N substituting for O in SiO2 (I41/amd) (25% N) was studied in DFT (PBE) (remark: doubtful), where its largest single-site spin moment (m_max) equals 0.292 Bohr magnetons.
KRbNiO2 (Cmcm) was studied in HSE06 hybrid DFT, where its largest single-site spin moment (m_max) equals 1.414 Bohr magnetons.
rhombohedral CoFe (No. 166) was studied in r2SCAN+rVV10, where its largest single-site spin moment (m_max) equals 3.045 Bohr magnetons. As measured, CoFe (Pm-3m) has an ordered moment of 2.8 μB (for Fe, ordered alloy, approximate, neutron diffraction and magnetization).
monoclinic CoF11NaZr2 (No. 12) was studied in DFT (PBEsol), where its largest single-site spin moment (m_max) equals 2.638 Bohr magnetons.
Within DFT (PBE), cubic FeO6Pb2Ta (No. 225) is found to have a largest single-site spin moment (m_max) of 4.017 Bohr magnetons. Experiment gives FeO6Pb2Ta (alloy, R3m) an ordered moment of 3.08 μB (for Fe, 10 K, neutron powder diffraction).
Within SCAN, LuTiB2O6 (R-3) is found to have a largest single-site spin moment (m_max) of 0.913 Bohr magnetons.
Within r2SCAN meta-GGA, Pb substituting for In in Sc3InGa2N6 (Cm) (1 in 4) is found to have a largest single-site spin moment (m_max) of 0.146 Bohr magnetons.
A neutral vacancy on the N sublattice (site 1 of 8) in monoclinic ordered Si0.5Ge2.5N4 (No. 6) (cell size N_atoms = 28) was studied in r2SCAN meta-GGA, where its largest single-site spin moment (m_max) equals 0.198 Bohr magnetons.
Cu substituting for Ni in CsNiCl3 (P63/mmc) (12.5% Cu) was studied in DFT (PBEsol), where its largest single-site spin moment (m_max) equals 1.451 Bohr magnetons.
Within PBE+U, a free-standing 2D crystal of chromium trichloride is found to have a largest single-site spin moment (m_max) of 2.889 Bohr magnetons.
rhombohedral B6MnTi2 (No. 166) was studied in HSEsol, where its largest single-site spin moment (m_max) equals 3.428 Bohr magnetons.
Mg3NiF8 (P2/m) was studied in DFT (PBEsol), where its largest single-site spin moment (m_max) equals 1.709 Bohr magnetons.